Computed values

crystal; symmetry; system; observed; functional; remark; result
ZnCd3Se2Te2; Cmm2; -; -; DFT-r2SCAN; -; electron effective mass 0.10 m0
TiAgCo4; F-43m; -; -; MACE-MPA-0 (machine-learned potential); -; "longitudinal acoustic velocity (polycrystalline average) 5.643 km/s; polycrystalline transverse sound velocity 2.885 km/s; ΘD (elastic) 412.0 K"
EuLiSF; P4/nmm; -; -; DFT-PBEsol; -; "density 5.321 g/cm^3; mean nearest-neighbour distance 2.435 angstrom; unit-cell edge length a 3.881 angstrom; unit-cell parameter c 8.703 angstrom; average of the 8 shortest interatomic distances from the Li site 2.585 angstrom"
GaAl₃BAs₅; R3m; -2.25% biaxial strain in the (0001) plane; -; PET-OMat-S (machine-learned potential); -; lowest optical phonon frequency at Γ (imaginary shown as negative) 47.88 1/cm
Na₂InSbBr₆; R3; -; -; MACE-MPA-0 (machine-learned potential); -; "elastic stiffness coefficient c44 6.36 GPa; ω_max(Γ) of the simulation cell 163.4 1/cm; Poisson's ratio νH in the Hill approximation 0.355; longitudinal acoustic velocity (polycrystalline average) 2.477 km/s; polycrystalline transverse sound velocity 1.175 km/s; ΘD (elastic) 120.0 K"
KGeSb; P6₃mc; -; -; r2SCAN-L; -; computed direct band gap 0.541 eV
RbYO₂; R3̄m; on the lattice of RbLaO2; -; WC; -; computed band gap 2.98 eV
Sn2TaNbO7; Cm; -; -; DFT-r2SCAN; -; "lowest optical phonon frequency at Γ (imaginary shown as negative) 52.36 1/cm; orientationally averaged electronic relative permittivity εr,∞ 5.674; directionally averaged long-wavelength refractive index 2.382"
CaPdAu₄; F4̄3m; -; -; DFT-r2SCAN; -; density of electronic states g(E) within roughly 0.2 eV on either side of the Fermi level 0.205 states/eV per atom
Ga₃Al₂P₂Bi₃; R3m; -; -; PET-MAD-S 1.6 (machine-learned potential); "metallic, and in good metals electrons carry most of the heat; the lattice part leaves out scattering by electrons, so may be too high"; "lowest optical phonon frequency at Γ (imaginary shown as negative) 29.28 1/cm; direction-averaged lattice contribution to the thermal conductivity at 300 K 7.750 W/m·K; phonon thermal conductivity κph in the plane normal to c at 300 K 9.108 W/m·K; average lattice thermal conductivity of the isotopically pure crystal at 300 K 7.781 W/m·K"
LaZrNbO6; P312; -; -; DFT-PBEsol; without LO-TO splitting; highest Γ-point phonon frequency 708 1/cm
RbAuF₄; Immm; -; -; DFT-r2SCAN; doubtful: two programs disagree under PBEsol; "mean nearest-neighbour distance 2.076 angstrom; unit-cell edge length a 5.196 angstrom"
Cs₃CuF₆; P1̄; at 4 GPa; -; DFT-r2SCAN; -; lowest optical phonon frequency at Γ (imaginary shown as negative) 40.38 1/cm
L12 MnNi₃; -; -1.6% biaxial strain in the (001) plane; -; DFT-HSE06; -; lowest optical phonon frequency at Γ (imaginary shown as negative) 205.3 1/cm
AgCu2Al; Pmm2; -; -; DFT-PBEsol; without LO-TO splitting; highest Γ-point phonon frequency 281 1/cm
InAl₂AsSb₂; P3m1; -; -; DFT-HSE06; -; lowest optical phonon frequency at Γ (imaginary shown as negative) 41.08 1/cm
YSc₂N; R3̄m; -; -; MS-PBEl; -; enthalpy of formation -0.82 eV/atom
Li₃Zn; I4/mmm; on the lattice of Pd3Zn; -; DFT-HSE06; without LO-TO splitting; highest Γ-point phonon frequency 440 1/cm
CaAuAgSi₂; F222; -; -; DFT-HSE06; -; computed band gap 0.00 eV
Ag₃AuS₂; R32; -; -; PET-OMAD-S+D3(BJ) (machine-learned potential); -; lowest optical phonon frequency at Γ (imaginary shown as negative) 16.90 1/cm
CsCl-type RuAl; -; -; volume = 13.39 Å³/atom (diffraction); DFT (LDA); -; average volume per atom 12.9 Å3/atom
CsK₃Au₂Sb₂; Pm; -; -; DFT-r2SCAN; doubtful; directionally averaged hole effective mass (harmonic mean) 2.283 m0
Ag₄TiS₄; I4̄2m; -; -; TASK; -; computed band gap 1.81 eV
SrPtO₃; Imma; -1% biaxial strain in the (100) plane; -; MACE-MPA-0 (machine-learned potential); -; "strain energy Es 2.086 meV/atom; half-trace of the in-plane stress tensor (compression negative) -2.543 GPa"
TiTa5; C2/m; -; -; DFT-r2SCAN; -; average volume per atom 17.9 Å3/atom
SrAl₂Te₄; P4/nbm; -2% biaxial strain in the (110) plane; -; DFT-PBEsol; -; "strain energy Es 5.579 meV/atom; half-trace of the in-plane stress tensor (compression negative) -1.449 GPa"
NiCu4; I4/m; -2.4% biaxial strain in the (001) plane; -; DFT-HSE06; -; "density of electronic states g(E) within roughly 0.2 eV on either side of the Fermi level 0.290 states/eV per atom; strain energy Es 7.538 meV/atom; half-trace of the in-plane stress tensor (compression negative) -4.633 GPa"
HfNbP₂; R3m; -; -; DFT-r2SCAN; -; "in-plane ρλ product 14.13 10⁻¹⁶ Ω m²; c-axis resistivity scaling figure of merit (ρ0λ) 11.18 10⁻¹⁶ Ω m²"
CaZn2As2; P-3m1; -; -; DFT-PBEsol; without LO-TO splitting; highest Γ-point phonon frequency 215 1/cm
Sc₂ZnAl₃; R3̄m; -; -; DFT (LDA); -; enthalpy of formation -0.53 eV/atom
Ga₂BP₃; Imm2; -; -; DFT-PBEsol; -; "directionally averaged hole effective mass (harmonic mean) 0.240 m0; G_VRH 71.42 GPa; Hill Young's modulus EH 174.4 GPa; Poisson's ratio νH in the Hill approximation 0.221; Vickers hardness predicted by an empirical model 10.79 GPa"
Cd₃Zn₄Se₇; R3m; -; -; DFT-HSE06; -; computed band gap 1.72 eV